We ran r2SCAN meta-GGA on hexagonal Ti3Cu4Ge2 in P-62m (remark: doubtful) and found that its resistivity from phonons at 300 K (in the basal plane) is 96.80 μΩ cm, its resistivity from phonons at 300 K (along c) is 89.12 μΩ cm, its electron-phonon coupling constant λ is 0.372 and its electrons' mean free path at 300 K is 3.663 nm.
When tetragonal AlB4N5 in I-4m2 (at a pressure of 5 GPa) is calculated with TM, the volume is 6.6 Å³ per atom.
When Mg3InN3 in P4/mmm is calculated with HSE06 hybrid DFT, the formation energy is -0.22 eV per atom.
When tetragonal Ba2TlVO6 in I4/m (at the lattice parameters of Ba2TlNbO6) is calculated with SevenNet-0 (machine-learned potential), the lowest optical phonon at the zone centre (negative if imaginary) is -86.08 cm⁻¹.
When triclinic In4Ga2As3PSb2 in P1 is calculated with DFT (PBEsol), the longitudinal speed of sound in a polycrystal is 4.120 km/s, the transverse speed of sound in a polycrystal is 2.272 km/s and the elastic Debye temperature is 249.2 K.
We ran r2SCAN meta-GGA on cubic K2ScRuO6 in Fm-3m and found that its calculated band gap is 0.00 eV.
When tetragonal Lu2ScInO in P4/mmm is calculated with HSE06 hybrid DFT, the lowest optical phonon at the zone centre (negative if imaginary) is 110.6 cm⁻¹.
We ran PET-OMAD-S+D3(BJ) (machine-learned potential) on trigonal Ti2Sn3S7Se3 in P3m1 and found that its bulk modulus is 47 GPa.
When monoclinic LuNbO4 in P2/c is calculated with r2SCAN meta-GGA, the volume is 11.8 Å³ per atom.
When monoclinic YNbO4 in P2/c is calculated with DFT-LDA, the electron effective mass is 1.85 electron masses.
When tetragonal BaPtZn2Si in I4mm is calculated with HSEsol+SOC, the calculated band gap is 0.00 eV.
We ran DFT-LDA on CaGeSeO6 in P312 and found that its elastic constant C33 is 152.0 GPa, its elastic constant C44 is 56.99 GPa, its Poisson's ratio (Hill average) is 0.273, its longitudinal speed of sound in a polycrystal is 6.897 km/s, its transverse speed of sound in a polycrystal is 3.853 km/s and its elastic Debye temperature is 568.3 K.
When rhombohedral GeSi8C in R3m (under biaxial strain of +1.5% in the (10-10) plane, other dimensions fixed) is calculated with DFT (PBEsol), the lowest optical phonon at the zone centre (negative if imaginary) is 70.16 cm⁻¹.
When orthorhombic ordered In0.25Al0.75As in Pmm2 is calculated with HISS, the calculated band gap is 2.24 eV.
When monoclinic W3VN4 in Pm is calculated with DFT (PBEsol), the elastic Debye temperature is 348.9 K.
We ran HSE06 hybrid DFT on AsPO4 in Cmcm and found that its calculated band gap is 5.19 eV.
We ran r2SCAN meta-GGA on trigonal Fe2Co3Ge in P-3m1 (uniaxial [0001] strain of -3%) and found that its volume is 11.4 Å³ per atom.
When orthorhombic MoIr2Zn in Cmmm is calculated with r2SCAN meta-GGA, the volume is 14.2 Å³ per atom.
We ran r²SCAN+rVV10 on Ge4SnTe5 in R-3m (remark: doubtful: it includes the strain energy of another functional's geometry) and found that its formation energy is -0.07 eV per atom.
We ran DFT-LDA on rhombohedral Ti2V3Mn in R-3m and found that its density of states within about 0.2 eV of the Fermi level is 1.237 states/eV per atom.
We ran DFT (PBEsol) on monoclinic ordered ZnSnSb0.5P1.5 in C2 and found that its volume is 24.2 Å³ per atom.
When HgZnSn2Bi4 in I-4 is calculated with DFT-LDA (remark: without LO-TO splitting), the highest zone-center phonon is 168 cm⁻¹.
We ran r²SCAN+SOC on orthorhombic La2PtAuZn4 in Amm2 and found that its calculated band gap is 0.00 eV.
Experiment gives unstrained K3VO4 (I-42m) a volume of 17.82 Å³/atom (diffraction). When K3VO4 in I-42m (+1% biaxial strain in the (001) plane) is calculated with DFT (PBEsol), the volume is 19.9 Å³ per atom.
When tetragonal ordered BeSn0.5Si0.5P2 in I-4 (+3% equibiaxial strain in (001)) is calculated with vdW-DF3-opt1, the energy relative to the unstrained cell is 14.67 meV/atom and the mean in-plane stress, positive in tension is 4.197 GPa.
When B3 BeSe is calculated with HSE06+BSE, the refractive index at 589 nm with excitons is 2.582.
When cubic CrPt3 in Pm-3m (at the lattice parameters of CrAu3) is calculated with DFT (PBEsol), the lowest optical phonon at the zone centre (negative if imaginary) is 85.16 cm⁻¹.
When orthorhombic W3Zn2CdAl6 in Fmmm is calculated with HSE12s, the density of states within about 0.4 eV of the Fermi level is 0.064 states/eV per atom and the highest zone-centre vibration of the computed cell is 399.1 cm⁻¹.
We ran DFT (PBEsol) on tetragonal MgGeBi2 in I-42d (remark: without LO-TO splitting) and found that its highest zone-center phonon is 227 cm⁻¹.
We ran rev-vdW-DF2 on trigonal PtZrSe3Te in P3m1 and found that its lowest optical phonon at the zone centre (negative if imaginary) is 26.76 cm⁻¹.
When cubic MgRhZnGa in F-43m is calculated with HSE06 hybrid DFT, the density of states within about 0.2 eV of the Fermi level is 0.304 states/eV per atom, the mean Fermi velocity is 10.30 10⁵ m/s, the elastic constant C11 is 114.7 GPa, the elastic constant C12 is 119.9 GPa and the elastic constant C44 is 70.20 GPa.
We ran vdW-DF2 on orthorhombic V2TiReS8 in Pmm2 and found that its volume is 19.8 Å³ per atom.